DFT results

When monoclinic Ba<sub>3</sub>IrO<sub>6</sub> in C2/m, No. 12 is calculated with PBEsol0, the largest local magnetic moment (spin contribution) is 1.709 μ_B.

We ran PET-MAD-S 1.6+D3(BJ) (machine-learned potential) on monoclinic Ag<sub>2</sub>MgSiSeTe<sub>3</sub> in Cm, No. 8 and found that its Voigt–Reuss–Hill shear modulus is 14.24 GPa, its Young's modulus (Voigt–Reuss–Hill average) is 38.80 GPa, its ν<sub>VRH</sub> is 0.362, its polycrystalline P-wave velocity is 3.553 km/s, its transverse sound velocity v<sub>t</sub> of the polycrystalline aggregate is 1.651 km/s and its Debye temperature from elastic constants is 180.2 K.

When cubic Ba<sub>2</sub>CoPO<sub>6</sub> in Fm-3m, No. 225 (moments aligned ferromagnetically) is calculated with PBEsol+SOC, the computed band gap E<sub>g</sub> is 0.00 eV.

We ran DFT (PBEsol) on orthorhombic InB<sub>3</sub>N<sub>3</sub>P in Amm2, No. 38 (2 GPa) and found that its average DOS within approximately ±0.2 eV of the Fermi level is 0.315 states/eV per atom.

We ran HSE12 on orthorhombic Ba<sub>2</sub>Pd<sub>2</sub>SeS<sub>3</sub> in Ima2, No. 46 and found that its computed band gap E<sub>g</sub> is 1.69 eV.

When orthorhombic perovskite calcium zirconate (12 GPa) is calculated with hybrid DFT (HSE06), the V/N is 12.1 Å^3/atom. In experiments on CaZrO3 (Pnma) at ambient pressure, the volume is 12.87 Å³/atom (diffraction).

We ran DFT (PBEsol) on orthorhombic CrRu<sub>2</sub>ZnHg in Pmmn, No. 59 and found that its average DOS within approximately ±0.4 eV of the Fermi level is 0.850 states/eV per atom, its Voigt–Reuss–Hill shear modulus is 49.15 GPa, its Young's modulus (Voigt–Reuss–Hill average) is 132.4 GPa, its ν<sub>VRH</sub> is 0.347, its polycrystalline P-wave velocity is 4.212 km/s and its transverse sound velocity v<sub>t</sub> of the polycrystalline aggregate is 2.039 km/s.

We ran PET-OMat-S+D3(BJ) (machine-learned potential) on ordered K0.25Rb0.75LiTe in P-1 and found that its transverse sound velocity v<sub>t</sub> of the polycrystalline aggregate is 1.796 km/s and its Debye temperature from elastic constants is 190.7 K.

When tetragonal La<sub>3</sub>Ni<sub>2</sub>S<sub>6</sub> in I4/mmm, No. 139 is calculated with PBEsol+DMFT, the largest paramagnetic-state d-shell local moment at long times is 0.425 μ_B, the maximum equal-time d-shell moment is 1.018 μ_B and the m*/m<sub>band</sub> is 1.872.

When tetragonal Li<sub>3</sub>MgMo<sub>2</sub>Pd<sub>18</sub> in I4mm, No. 107 is calculated with DFT (r2SCAN), the average DOS within approximately ±0.4 eV of the Fermi level is 0.842 states/eV per atom.

We ran r2SCAN+SOC on rhombohedral Pb<sub>2</sub>CdSnTe<sub>4</sub> in R-3m, No. 166 and found that its heat of formation is -0.37 eV atom⁻¹.

We ran PET-MAD-S 1.6 (machine-learned potential) on tetragonal HfAgGe<sub>2</sub> in P4/nmm, No. 129 and found that its frequency of the lowest Γ-point optical mode (negative values denote imaginary frequencies) is 41.58 cm-1.

When tetragonal Mn<sub>2</sub>AuCuN in P4/mmm, No. 123 is calculated with hybrid DFT (HSE06), the average DOS within approximately ±0.4 eV of the Fermi level is 0.212 states/eV per atom and the largest local magnetic moment (spin contribution) is 3.912 μ_B.

We ran MACE-MPA-0 (machine-learned potential) on tetragonal Ta<sub>5</sub>Mn<sub>4</sub>Co in P4/mmm, No. 123 and found that its frequency of the lowest Γ-point optical mode (negative values denote imaginary frequencies) is 52.28 cm-1.

When hexagonal CoNi<sub>2</sub>InSb in P-6m2, No. 187 (ε = +1.5% along [1-100], all other strain components zero) is calculated with DFT (r2SCAN), the nearest-neighbor distance averaged over all atoms is 2.474 angstrom, the shortest center-to-vertex distance in the In coordination polyhedron is 2.577 angstrom and the largest In–ligand distance in the first coordination shell is 2.756 angstrom.

When Ba2Ru4As3P in Amm2 is calculated with DFT (r2SCAN), the average DOS within approximately ±0.2 eV of the Fermi level is 0.347 states/eV per atom, the Voigt–Reuss–Hill shear modulus is 44.02 GPa, the Young's modulus (Voigt–Reuss–Hill average) is 113.0 GPa, the ν<sub>VRH</sub> is 0.284, the polycrystalline P-wave velocity is 4.454 km/s and the transverse sound velocity v<sub>t</sub> of the polycrystalline aggregate is 2.447 km/s.

When MnP-type IrSi in Pnma (+4.5% uniaxial strain along [010]) is calculated with OFR2, the V/N is 14.3 Å^3/atom. When unstrained IrSi (Pnma) is measured, the volume is 13.99 Å³/atom (diffraction).

We ran DFT (r2SCAN) on trigonal HfWSi<sub>2</sub>C<sub>4</sub> in P3m1, No. 156 (30% unlike-species pairs, P3m1 ordering) and found that its ρ is 7.828 g/cc, its nearest-neighbor distance averaged over all atoms is 1.945 angstrom, its lattice parameter a is 3.219 angstrom and its cell length c is 22.05 angstrom.

We ran DFT (PBEsol) on Ba2YNbO6 in Fm-3m (+1% uniaxial strain along [111], other dimensions held) and found that its nearest-neighbor distance averaged over all atoms is 2.212 angstrom, its shortest center-to-vertex distance in the O coordination polyhedron is 1.992 angstrom and its largest O–ligand distance in the first coordination shell is 2.225 angstrom.

We ran r2SCAN+rVV10 on monoclinic Sr<sub>2</sub>BiAsO<sub>2</sub>Te<sub>3</sub> in Cm, No. 8 (in the unit cell of Sr<sub>2</sub>BiSbO<sub>2</sub>Te<sub>3</sub>) and found that its conduction-band effective mass is 0.29 m₀.

We ran DFT (PBEsol) on cubic Li<sub>2</sub>BeSn in F-43m, No. 216 and found that its heat of formation is -0.20 eV atom⁻¹.

When ScBiS3 in P-1 is calculated with DFT (PBEsol), the harmonic average of the effective mass of holes over crystal directions is 0.436 m₀.

We ran DFT (r2SCAN) on tetragonal AgIn<sub>6</sub>Bi in P4/mmm, No. 123 and found that its lattice parameter a is 4.835 angstrom, its cell length c is 8.843 angstrom, its ρ is 8.079 g/cc and its nearest-neighbor distance averaged over all atoms is 3.220 angstrom.

We ran HSE06+D3 on rhombohedral CBrN in R3m, No. 160 and found that its conduction-band effective mass is 0.82 m₀.

When monoclinic Li<sub>4</sub>SiGeS<sub>6</sub> in Cm, No. 8 ((001) in-plane biaxial strain of +3%) is calculated with DFT (r2SCAN), the V/N is 20.5 Å^3/atom.

When monoclinic Ca<sub>4</sub>FeNi<sub>2</sub>C<sub>5</sub> in C2/m, No. 12 ((001) in-plane biaxial strain of +1.5%) is calculated with DFT (PBEsol) (remark: not the ground state), the largest Ca–ligand distance in the first coordination shell is 3.202 angstrom and the ε<sub>zz</sub> (z normal to the (001) plane) is -1.696 %.

We ran SevenNet-l3i5 (machine-learned potential) on hexagonal MoAu<sub>5</sub> in P-62m, No. 189 and found that its C<sub>44</sub> is 17.77 GPa, its ν<sub>VRH</sub> is 0.431, its polycrystalline P-wave velocity is 2.967 km/s, its transverse sound velocity v<sub>t</sub> of the polycrystalline aggregate is 1.034 km/s and its Debye temperature from elastic constants is 133.7 K.

We ran SevenNet-l3i5+D3(BJ) (machine-learned potential) on Ca6SO2F6 in P-31m and found that its heat of formation is -3.47 eV atom⁻¹.

When triclinic C<sub>10</sub>H<sub>14</sub>O<sub>4</sub>Pt in P-1, No. 2 (4 GPa) is calculated with mBJ, the computed minimum direct band gap is 2.802 eV.

When tetragonal CI<sub>4</sub> (carbon tetraiodide) in I-42m, No. 121 (under uniaxial strain of -1.6% in the [110] direction) is calculated with rev-vdW-DF2, the strain-induced change in total energy is 0.451 meV per atom and the stress along the uniaxial loading direction (positive for tension) is -0.226 GPa.

We ran DFT (r2SCAN) on rhombohedral PtCoO<sub>2</sub> in R-3m, No. 166 and found that its average DOS within approximately ±0.2 eV of the Fermi level is 0.132 states/eV per atom.

We ran DFT (r2SCAN) on MnFe6Ge in P-6m2 (+1.2% uniaxial strain along [11-20]) and found that its spin polarization ratio near the Fermi energy is -42.26 %, its largest local magnetic moment (spin contribution) is 3.388 μ_B, its strain-induced change in total energy is -64.56 meV per atom and its stress along the uniaxial loading direction (positive for tension) is -5.983 GPa.